Formula  Symmetry  Case  Method  Remark  Volume [Å³/atom]  expt.
C5H5FIN  P21/m  at 3 GPa  PET-OMAD-S+D3(BJ) (machine-learned potential)  -  10.5  -
Zr2RuPt3Si4  P-4m2  -  DFT (r2SCAN)  -  16.0  -
Au2NiSn  P4/nmm  -  DFT (r2SCAN)  -  16.7  -
Mn2Ga2Se5  P-3m1  -  DFT (LDA)  not the ground state  20.7  -
NbF4  I4/mmm  under biaxial strain of +1% in the (001) plane  DFT (LDA)  -  12.0  -
BaPtN  P4_2/mmc  -  DFT (r2SCAN)  -  21.0  -
ordered In0.5Al0.5Sb0.5As0.5  P3m1  -  SevenNet-0 (machine-learned potential)  -  29.9  -
Hf4CuAl  P4/mmm  -  DFT (PBEsol)  -  19.0  -
TiNi2Si3  R3m  at 4.5 GPa  DFT (PBEsol)  -  13.2  -
SnS2O8  C2/m  pressure: 1 GPa  r²SCAN+rVV10  -  12.2  -
S  C2/c  -  PET-MAD-S 1.6+D3(BJ) (machine-learned potential)  -  24.7  S (Fddd): volume = 25.76 Å³/atom (298 K, diffraction)
Ta5Mo2  R-3m  -  DFT (r2SCAN)  -  17.3  -
CsSrCO3F  P-6m2  under biaxial strain of -3% in the (11-20) plane  PET-OMat-S (machine-learned potential)  -  17.6  -
ordered BaTe0.5Se0.5  P4/mmm  -  DFT (PBEsol)  -  33.2  -
C5H8N4O4  Cc  -  r²SCAN+D3(BJ)  -  9.0  volume = 9.56 Å³/atom (293 K, diffraction)
Cu2GeSSe2  Cmc2_1  -  BEEF-vdW  -  21.7  -